LDA run on CoNiIn6 (Pmn2_1) (remark: doubtful: it includes the strain energy of another functional's geometry) finished: energy of mixing ΔE_mix (reference states: CoIn3 and NiIn3, both in space group P42/mnm) = 1.049 meV atom⁻¹
r2SCAN run on ordered Cd0.8Hg0.2S0.4Se0.6 (Cm), v_Se^{×} defect (next to 4 Cd), 30-atom cell finished: average nearest-neighbor outward relaxation at the defect site = -0.345 Å, maximum atomic displacement in the host lattice = 0.681 Å
r2SCAN+D3(BJ)+SOC run on (11-20) IrB3 surface (P-6m2), 5.8 Å film finished: surface energy per unit area = 2.3 J/m²
PBEsol run on (001) Na2HgF4 surface (C2/m), 5.1 Å film finished: ionization energy = 6.5 eV
r2SCAN run on UCuAs2 (P4/nmm) finished: net magnetic moment μ = 0.6 μ_B/atom; vs experiment: saturation moment per atom 0.3175 μB (single crystal, magnetisation)
r2SCAN+rVV10 run on (010) FePdSb4 surface (P2_1/c), 12.7 Å film (remark: doubtful: the cells may differ in a second way, such as a distortion that only some of them made, so their differences needn't come from the stated change) finished: surface energy per unit area = 0.8 J/m²
r2SCAN+D3(BJ) run on (100) Li2WO4-IV surface (C2/c), 9.8 Å film finished: ionization energy = 5.9 eV
PBEsol+SOC run on Pt3Se4Te2, V substituting for Pt (next to 3 Se and 3 Te) in a sheet, 1 in 9 (remark: doubtful: the moment doesn't fit the electron count, so bands are partly filled on this k-mesh) finished: net magnetic moment of the simulation cell (spin only) = 1.135 μ_B, max. atomic spin moment ms = 1.271 μ_B, largest orbital moment magnitude on any atom = 0.023 μ_B
HSE06 run on (11-20) CaHgBr2 surface (R-3m), 4.1 Å film finished: ⟨dNN⟩ = 2.993 Å, slab thickness d between the centres of the outermost atoms = 2.872 Å, shortest interatomic distance = 2.757 Å
r2SCAN run on (010) In3As2Sb surface (Cmc2_1), 11.4 Å film finished: surface energy per unit area = 0.5 J/m²
HSE06 run on Sc8C2O (C2/m), v_C^{×} defect, 33-atom cell, from the pure elements (remark: doubtful: it includes the strain energy of another functional's geometry) finished: E_form = 2.0 eV
r2SCAN+D3(BJ) run on Mo4S5SeTe2 (Pm), Cl substituting for Te (site 2 of 2), 1 in 4 finished: calculated largest Eg near the Fermi energy = 0.517 eV, calculated energy gap between occupied and unoccupied states = 0.000 eV